Task: estimate the r2SCAN meta-GGA result for tetragonal As4CsRu4Sr (P4/mmm).
Answer: bulk modulus B 61 GPa

Task: estimate the r2SCAN meta-GGA result for rhombohedral Au2Ba3 (R-3).
Answer: average volume per atom 38.1 Å^3/atom

Q: What does r2SCAN meta-GGA give for tetragonal Au2O4Pb (I4_1/a)?
A: The formation energy from the elements is -0.58 eV atom⁻¹.

Task: estimate the r2SCAN+U+rVV10 result for triclinic ferric vanadate.
Answer: average volume per atom 12.8 Å^3/atom
Measurements on it find a volume of 12.85 Å³/atom (diffraction).

Q: What does r2SCAN meta-GGA give for AlZr3GeSiSe3 (Pmn21)?
A: The theoretical density is 6.16 g/cm3, the E_hull (compound itself excluded from the hull) is 17 meV/atom, the cohesive energy is 5.24 eV atom⁻¹ and the density of states at the Fermi level is 0.20 per eV per atom.

Q: What does r2SCAN meta-GGA give for Zr6Au3C4 (R-3m)?
A: The formation energy from the elements is -0.85 eV atom⁻¹.

Task: estimate the r2SCAN meta-GGA result for O at an interstitial site (O(i)) in orthorhombic B12Nb11W (Imm2).
Answer: binding energy of a single interstitial O atom 0.38 eV, effective volume of one added oxygen atom 10.0 Å^3 and change in total cell magnetisation on addition of one oxygen atom 0.00 μ_B

Q: What does r2SCAN meta-GGA give for hexagonal KN4Ti3 (P6_3/mmc)?
A: The G-modulus is 116 GPa and the Young's modulus is 287 GPa.

Task: estimate the r2SCAN meta-GGA result for a (110)-oriented surface of orthorhombic O4Rb2SnZn (C222_1).
Answer: ionization energy 4.68 eV

Task: estimate the r2SCAN meta-GGA result for Li4Zn27TeO32 (P-4).
Answer: formation energy from the elements -1.60 eV atom⁻¹

Task: estimate the r2SCAN meta-GGA result for monoclinic NbO3Sr (P2_1/c).
Answer: magnetic moment per atom 0.00 μ_B/atom

Task: estimate the r2SCAN meta-GGA result for a (20-1)-oriented surface of monoclinic Ge2S8Sr9 (P2).
Answer: surface energy σ 0.37 J/m2